Simulation summary

## Ag2O in P42/nnm, neutral O vacancy, under +1.5% of biaxial strain in the (001) plane, 24-atom cell, Ag-rich
optB88-vdW results
defect formation enthalpy ΔHf: 0.3 eV

## löllingite-type ruthenium diarsenide(010) surface, t_film = 9.3 Å
DFT-PBE results
remark: doubtful: it includes the strain energy of another functional's geometry
surface energy σ: 1.3 J m⁻²

## tetragonal Ni1 W1(110) surface in No. 123, t_film = 11.3 Å
PW91 results
surface energy σ: 2.9 J m⁻²

## InGaS2 in R3m, sheet, 2 layers
PBE+D3(BJ) results
avg. NN distance rNN: 2.447 Å
geometric thickness (center to center of the outermost atoms): 12.85 Å
mean interlayer distance: 7.902 Å

## monoclinic Mo1 Nb1 S4 in No. 12
vdW-DF-C09 results
volume per atom: 18 Å³/atom

## tungsten (W), (110) surface, t_film = 13.4 Å
DFT-PBEsol results
computed band gap: 0.0 eV
expt.: bulk W (Im-3m): band gap = 0 eV (a metal, no gap)

## orthorhombic ordered Sn0.25Si0.75(100) surface in No. 51, 8.0 Å layer with hydrogen surface passivation
DFT-PBE results
slab thickness between the outermost non-H nuclei: 6.474 Å
minimum interatomic distance excluding H atoms: 2.359 Å

## zinc-blende Si0.5Ge0.5 in No. 216
optB88-vdW results
volume per atom: 22 Å³/atom

## monoclinic Ge1 Pd1 Ru1 Si1 in No. 4
PET-MAD-S 1.6 (machine-learned potential) results
isotropic shear modulus μ (Hill approximation): 74.32 GPa
polycrystalline Young's modulus (Hill): 196.1 GPa
ν_VRH: 0.320
longitudinal wave velocity of the polycrystalline aggregate: 5.516 km s⁻¹
transverse acoustic velocity vT in polycrystalline form: 2.841 km s⁻¹
elastic Debye temperature θD: 393.9 K

## WMoO6 in Cmm2
r²SCAN0 results
computed max. energy gap near EF: 3.105 eV
computed electronic gap between occupied and empty levels: 3.105 eV

## HfNi3 in R-3m, (0001) surface, 12.7 Å film
r²SCAN+rVV10 results
work function: 4.7 eV

## trigonal Ga1 In3 S1 Se3 in No. 156, neutral H_i, 32 atoms per supercell, pure elements as reference
DFT (LDA) results
remark: doubtful: it includes the strain energy of another functional's geometry
defect formation enthalpy ΔHf: 0.9 eV

## monoclinic Bi1 Sb3 Se4 Te2 in No. 6, nanosheet, 1L nanosheet
HSE06@PBE results
conduction band minimum below the vacuum level: 4.4 eV

## CuPt-ordered Al0.5Ga0.5As(11-20) surface, t_film = 8.0 Å
HSE06@PBE results
computed minimum direct energy gap: 2.133 eV

## high-pressure rhombohedral KO3Cl, Ba_K, sublattice concentration 1/7
DFT-r2SCAN results
largest local magnetic moment (spin contribution): 0.084 μ_B

## GaB5Sb6 in Cm
DFT-r2SCAN results
volume per atom: 20 Å³/atom

## TaW in Cmmm, (100) surface, 8.0 Å film
DFT-r2SCAN results
work function: 4.0 eV

## rhombohedral Al1 Ga1 O3 in No. 155
HSE03 results
computed max. energy gap near EF: 5.641 eV
computed electronic gap between occupied and empty levels: 5.641 eV
expt.: Al1 Ga1 O3 (alloy, R-3c): band gap = 6.45 eV (film, XPS energy-loss onset)

## SnGe2O6 in C2/c
PBE+D3(BJ) results
computed band gap: 2.1 eV

## SnSi2 in C2/m
revPBE results
computed minimum direct energy gap: 0.602 eV

## trigonal Mo1 Se2 Te2 W1 in No. 156, neutral Cu_i, 24 atoms per supercell, pure elements as reference
DFT (LDA) results
remark: doubtful: it includes the strain energy of another functional's geometry
defect formation enthalpy ΔHf: 1.5 eV

## rhombohedral Cs1 Lu1 S2(11-20) surface in No. 166, t_film = 5.9 Å
HSE06@PBE results
IP: 4.5 eV

## Br2 Ge3 N2 Sn1, nanosheet
SevenNet-0 (machine-learned potential) results
remark: doubtful: it relaxed to a cell whose proportions differ from the given one's by over 8%
E_form: -0.1 eV per atom

## trigonal S1 Te1 Ti1 in No. 156, nanosheet, N = 3 layers
PBE+D3(BJ) results
cleaving energy: 0.6 J m⁻²